{"compound": "GeSiC", "space_group": "Cm", "method": "r²SCAN", "unit-cell parameter a [Å]": 11.36, "unit-cell edge length b [Å]": 3.364, "c-axis lattice parameter [Å]": 4.929, "density ρ [g/cm³]": 4.395, "average distance from each atom to its closest neighbor [Å]": 1.853, "angle between the a and c axes of the conventional cell [deg]": 115.2}
{"compound": "MgCd3S2Se2", "space_group": "R3m", "system": "-2% biaxial strain in the (0001) plane", "method": "HSE06", "unit-cell parameter a [Å]": 3.821, "c-axis lattice parameter [Å]": 38.85, "density ρ [g/cm³]": 5.918, "average distance from each atom to its closest neighbor [Å]": 2.713, "shortest S–X distance (X in the first shell) [Å]": 2.631, "longest S–neighbour distance in the first coordination sphere [Å]": 2.735}
{"compound": "trigonal Ga3 In1 S1 Te3", "space_group": "P3m1", "system": "at p = 1.5 GPa", "method": "r²SCAN+D3(BJ)", "unit-cell parameter a [Å]": 3.986, "c-axis lattice parameter [Å]": 16.30, "density ρ [g/cm³]": 5.470, "average distance from each atom to its closest neighbor [Å]": 2.549, "shortest In–X distance (X in the first shell) [Å]": 2.544, "longest In–neighbour distance in the first coordination sphere [Å]": 2.594}
{"compound": "tetragonal Nb1 Pd4", "space_group": "I4/m", "method": "r²SCAN", "unit-cell parameter a [Å]": 6.295, "c-axis lattice parameter [Å]": 3.848, "density ρ [g/cm³]": 11.29, "average distance from each atom to its closest neighbor [Å]": 2.754}
{"compound": "monoclinic ordered Al2Se1.5S1.5", "space_group": "Cm", "method": "r²SCAN+D3(BJ)", "unit-cell parameter a [Å]": 19.30, "unit-cell edge length b [Å]": 3.656, "c-axis lattice parameter [Å]": 6.304, "density ρ [g/cm³]": 3.464, "average distance from each atom to its closest neighbor [Å]": 2.319, "angle between the a and c axes of the conventional cell [deg]": 108.1}
{"compound": "tetragonal palladium monoxide", "space_group": "P4_2/mmc", "method": "r²SCAN", "unit-cell parameter a [Å]": 3.056, "c-axis lattice parameter [Å]": 5.371, "density ρ [g/cm³]": 8.106, "average distance from each atom to its closest neighbor [Å]": 2.034, "mean separation ⟨d⟩ between palladium and its 4 closest neighbors [Å]": 2.034, "experiment": "a = 3.041, c = 5.335 Å (tetragonal, powder, secondary phase in LaFe0.475Co0.475Pd0.05O3 catalyst, XRD Rietveld refinement), density = 8.3 g/cm³ (tetragonal, 298 K)"}
{"compound": "cubic Ag1 Al1 F6 Tl2", "space_group": "Fm-3m", "method": "HSE06", "unit-cell parameter a [Å]": 8.598, "density ρ [g/cm³]": 6.872, "average distance from each atom to its closest neighbor [Å]": 2.133, "mean separation ⟨d⟩ between thallium and its 12 closest neighbors [Å]": 3.058}
{"compound": "pyrite-type cobalt phosphosulphide", "method": "r²SCAN", "unit-cell parameter a [Å]": 5.405, "density ρ [g/cm³]": 5.131, "average distance from each atom to its closest neighbor [Å]": 2.183, "mean separation ⟨d⟩ between sulfur and its 4 closest neighbors [Å]": 2.241, "experiment": "CoPS (pyrite-type derivative, tetragonal): density = 5.08 g/cm³ (298 K, X-ray density)"}
{"compound": "rhombohedral gallium monosulfide", "space_group": "R-3m", "system": "uniaxial [0001] strain of -1.5%", "method": "r²SCAN+D3(BJ)", "unit-cell parameter a [Å]": 3.590, "c-axis lattice parameter [Å]": 22.83, "density ρ [g/cm³]": 3.981, "average distance from each atom to its closest neighbor [Å]": 2.328, "shortest S–X distance (X in the first shell) [Å]": 2.328, "longest S–neighbour distance in the first coordination sphere [Å]": 2.328, "experiment": "unstrained GaS (3-layer polytype, R-3m): a = 3.605, c = 23.45 Å (powder X-ray diffraction); unstrained GaS (P63/mmc): density = 3.86 g/cm³ (298 K)"}
{"compound": "orthorhombic Ge2 Mo1 Si2 W1", "space_group": "Amm2", "method": "r²SCAN", "unit-cell parameter a [Å]": 4.617, "unit-cell edge length b [Å]": 4.620, "c-axis lattice parameter [Å]": 7.993, "density ρ [g/cm³]": 9.374, "average distance from each atom to its closest neighbor [Å]": 2.622}
{"compound": "rutile vanadium(IV) oxide", "method": "r²SCAN", "unit-cell parameter a [Å]": 4.540, "c-axis lattice parameter [Å]": 2.830, "density ρ [g/cm³]": 4.721, "average distance from each atom to its closest neighbor [Å]": 1.909, "mean separation ⟨d⟩ between vanadium and its 6 closest neighbors [Å]": 1.916, "experiment": "a = 4.54 Å (rutile, X-ray diffraction), density = 4.65 g/cm³ (C4 (rutile type))"}
{"compound": "C49 TiSi2", "space_group": "Cmcm", "method": "r²SCAN", "unit-cell parameter a [Å]": 3.528, "unit-cell edge length b [Å]": 13.51, "c-axis lattice parameter [Å]": 3.565, "density ρ [g/cm³]": 4.066, "average distance from each atom to its closest neighbor [Å]": 2.489, "experiment": "density = 3.9 g/cm³ (C49); TiSi2 (Cmcm): a = 3.55, b = 13.49, c = 3.55 Å (film, X-ray diffraction, on the paper's own axes)"}
{"compound": "Mg2Zn2SnGeO8", "space_group": "C2/m", "method": "r²SCAN", "unit-cell parameter a [Å]": 10.38, "unit-cell edge length b [Å]": 5.935, "c-axis lattice parameter [Å]": 6.058, "density ρ [g/cm³]": 5.445, "average distance from each atom to its closest neighbor [Å]": 1.948, "angle between the a and c axes of the conventional cell [deg]": 125.4}
{"compound": "GaAlB2N4", "space_group": "R3m", "system": "at 10 GPa", "method": "r²SCAN", "unit-cell parameter a [Å]": 2.828, "c-axis lattice parameter [Å]": 28.05, "density ρ [g/cm³]": 4.471, "average distance from each atom to its closest neighbor [Å]": 1.647, "shortest Ga–X distance (X in the first shell) [Å]": 1.841, "longest Ga–neighbour distance in the first coordination sphere [Å]": 1.911}
{"compound": "delta-tungsten mononitride", "space_group": "P-6m2", "method": "r²SCAN", "unit-cell parameter a [Å]": 2.850, "c-axis lattice parameter [Å]": 2.894, "density ρ [g/cm³]": 16.13, "average distance from each atom to its closest neighbor [Å]": 2.191, "shortest N–X distance (X in the first shell) [Å]": 2.191, "longest N–neighbour distance in the first coordination sphere [Å]": 2.191, "experiment": "a = 2.893, c = 2.826 Å (delta, hexagonal), density = 15940 kg/m³, or 15.94 g/cm³ (hexagonal)"}
{"compound": "rhombohedral ordered InSe0.75S0.25", "space_group": "R3m", "method": "r²SCAN+D3(BJ)", "unit-cell parameter a [Å]": 3.985, "c-axis lattice parameter [Å]": 50.14, "density ρ [g/cm³]": 5.261, "average distance from each atom to its closest neighbor [Å]": 2.613, "shortest Se–X distance (X in the first shell) [Å]": 2.633, "longest Se–neighbour distance in the first coordination sphere [Å]": 2.635}